Calculated properties

Crystal & Symmetry & Case & Functional & Remark & Calculated E$_{g}$ [eV] & experimental value \\
\hline
Mg2PN3 & Cmc21 & -1% biaxial strain in the (100) plane & HSE06 & - & 5.17 & unstrained Mg2PN3 (Cmc21): band gap 5.0 eV (powder, diffuse reflectance) \\
Br$_{3}$IRb$_{4}$ & Cmmm & - & LC-ωPBE & - & 9.88 & - \\
HgPbS$_{4}$Zn$_{2}$ & R3m & at the lattice parameters of CdHgZn$_{2}$S$_{4}$ & DD-RSH-CAM+SOC & - & 1.95 & - \\
GeO$_{4}$Si & I-4 & - & PBE0 & - & 7.57 & - \\
S$_{2}$SnZn & R3m & (0001) in-plane biaxial strain of -0.75% & HSE06 & - & 1.63 & - \\
Au$_{2}$Se$_{3}$Si & Cc & - & HSE06 & - & 1.89 & - \\
Ti3RePd2 & P4/mmm & - & HSE06 & - & 0.00 & - \\
AlInS$_{3}$ & R3c & under uniaxial strain of -1.5% in the [0001] direction & DSH & - & 2.87 & - \\
MoW2N3 & Cm & - & HSE06 & - & 0.00 & - \\
Hf$_{3}$Se$_{4}$Te$_{2}$ & C2/m & - & r2SCAN+D3(BJ) & - & 0.21 & - \\
Ba$_{2}$O$_{6}$RuTl & Fm-3m & - & HSE06 & not the ground state & 1.45 & - \\
B4N2PAs & P3m1 & +1.5% shear strain between [11-20] and [0001] & HSE06 & doubtful & 0.37 & - \\
InS$_{3}$Y & Cm & - & r2SCAN+D3(BJ) & - & 1.42 & - \\
AuGeZn$_{2}$ & P6$_{3}$/mmc & - & LDA & - & 0.00 & - \\
AgF$_{6}$K$_{2}$Rh & Fm-3m & - & PBEsol & - & 1.31 & - \\
Mg5Y & Cmmm & +3.6% shear strain between [001] and [100] & HSE06 & - & 0.00 & - \\
Na2CuNbS4 & I-42m & - & GW (G₀W₀@HSE06) & - & 2.13 & - \\
AgF$_{6}$GeTl & P312 & -4.5% equibiaxial strain in (0001), other strain components zero & HSE06 & - & 4.83 & - \\
AlEuSr$_{2}$ & P4mm & - & PBEsol & - & 0.00 & - \\
MgNi$_{2}$Zr & Fm-3m & [001], [110] shear strain component = +1.5% & HSE06 & - & 0.00 & - \\
Cu2ZnGeTe4 & I-4 & - & HSE06 & - & 0.56 & - \\
O$_{4}$SiZn$_{2}$-III & Pnma & (010) in-plane biaxial strain of -0.5% & r2SCAN & - & 3.38 & unstrained O4SiZn2 (willemite, R-3): band gap 5.4 eV \\
ZnTe & P6422 & -2.4% uniaxial strain along [1-100], other dimensions held & HSE06 & - & 1.51 & unstrained ZnTe (F-43m): band gap 2.39 eV (2 K) \\
NiRh$_{4}$ & I4/m & at 5 GPa & PBEsol & - & 0.00 & - \\
HfPRh & F-43m & - & DD-PBE0 & - & 1.23 & - \\
rock-salt BaO & - & - & revPBE0 & - & 4.15 & band gap 3.8 eV (cubic, 300 K) \\
In4NAs3 & Amm2 & -1.5% biaxial strain in the (001) plane & PBEsol & - & 0.00 & - \\
Si$_{2}$Ti$_{3}$ & P4/mbm & - & r2SCAN+SOC & - & 0.00 & - \\
Cu$_{2}$HfMgTe$_{4}$ & I-42m & - & r2SCAN+D3(BJ) & - & 1.13 & - \\
Al$_{3}$AsNP & P3m1 & (11-20) in-plane biaxial strain of +0.5% & SCAN & - & 0.00 & - \\
BaO$_{2}$ & Cmcm & - & PBE0-1/3 & - & 5.68 & - \\
B$_{2}$S$_{6}$SnTi & R-3 & - & HSEsol & - & 0.80 & - \\